Calculated properties

1. rock-salt PbSe in Fm-3m: PBE+SOC volume per atom 29.8 Å3/atom [observed: volume = 28.67 Å³/atom (298 K, diffraction)]
2. trigonal elemental selenium, biaxially strained by +2% in the (0001) plane: r2SCAN+D3(BJ) harmonic mean of the directional hole effective masses 0.430 mₑ, total energy per atom referenced to zero strain 1.246 meV per atom, mean in-plane normal stress in the tension-positive convention 0.356 GPa [observed: unstrained Se (trigonal, P3121): hole mass = 1.4 m_e (density-of-states)]
3. GeP₂Se₄ in I4̄m2: MACE-MPA-0 (machine-learned potential) formation enthalpy 0.10 eV per atom
4. HfTaSi₄ in F222: PET-OMAD-S (machine-learned potential) volume per atom 15.0 Å3/atom
5. silver chromium disulfide in R3m, biaxially strained by +2% in the (0001) plane: GGA-PBEsol net magnetic moment μ 0.75 μ_B/atom
6. zirconium(IV) bromide in P2/c, biaxially strained by -3% in the (001) plane: GLLB-SC (remark: doubtful) harmonic mean of the directional hole effective masses 1.352 mₑ
7. Sn3Si7 in I-4m2: GFN1-xTB (tight binding) volume per atom 25.0 Å3/atom
8. MgZnO₂ in P3m1, biaxially strained by +1% in the (0001) plane: WC effective mass of electrons 0.24 mₑ
9. Hf₂GeSiO₈ in Cmm2: GGA-PBE effective mass of electrons 0.62 mₑ
10. NaBiZr₂O₆ in P4/mmm: HSE calculated direct band gap 3.843 eV
11. La₂FeAlO₆ in R3̄: GGA-PBEsol (remark: doubtful: the run may have ended in a false, metastable or unconverged electronic or spin state) net magnetic moment μ 0.22 μ_B/atom
12. Cu₂SnPAs in P4mm: LDA+SOC calculated energy gap 0.00 eV
13. AgI in Fm-3m: MS2 formation enthalpy -0.20 eV per atom [observed: AgI (phase not stated): formation enthalpy = -61.84 kJ/mol (298 K)]
14. CaBe₂As₂ in P3̄m1: MACE-MPA-0 (machine-learned potential) K0 74 GPa
15. GeSiO₄ in Cmmm, +2% uniaxial deformation along [001]: GGA-PBEsol total energy per atom referenced to zero strain 5.092 meV per atom, tension-positive uniaxial stress 9.410 GPa
16. Ga₄AlP₂Bi₃ in R3m: PW91 density of states within about 0.2 eV of the Fermi energy 0.149 states/eV per atom